DFT results

Calculations on orthorhombic perovskite cadmium metastannate with PBEsol yield an energy per atom referenced to the R32 structure of -25.97 meV/atom.
Calculations on BaCd2P2 (space group P-3m1) (-0.8% equibiaxial strain in (0001)) with PBE (remark: without LO-TO splitting) yield a highest phonon wavenumber at q = 0 (without LO–TO splitting) of 246 cm^-1. Experiment gives unstrained BaCd2P2 (P-3m1) a highest zone-centre phonon of 262 cm⁻¹ (powder, Raman).
Calculations on GeSi7 (space group Amm2) (+1% axial strain along [001] at fixed cross-section) with PBEsol (remark: without LO-TO splitting) yield a highest phonon wavenumber at q = 0 (without LO–TO splitting) of 495 cm^-1.
With PBE+D3(BJ), we obtain for Fe4AsPCl2 (space group P4mm) (+3% biaxial strain parallel to (001), zero out-of-plane strain) a computed E_gap of 0.00 eV.
Calculations on Ba2TiSnO6 (space group P4/mmm) (-1.5% biaxial strain in the (110) plane) with PBEsol yield a V/N of 13.1 Å³/atom.
Calculations on LuTaPtZn (space group P4mm) (same cell size and shape as ZrTaPtZn) with r2SCAN yield an electronic density of states near the Fermi level (within about 0.2 eV) of 0.743 states/eV per atom and a Fermi velocity averaged over the Fermi surface of 4.106 10⁵ m/s.
With PBE, we obtain for HfTiN (space group Pmn2_1) (uniaxially strained by +0.8% along [010]) an electronic density of states near the Fermi level (within about 0.2 eV) of 0.475 states/eV per atom.
With r2SCAN, we obtain for ZnSnN2 (space group P21/c) a density ρ of 6.216 g/cm^3, a mean nearest-neighbor separation of 2.032 Å, an a of 5.733 Å, a b-axis length of 6.718 Å, a cell parameter along the c axis of 5.886 Å and a β angle of the conventional unit cell of 90.90 °.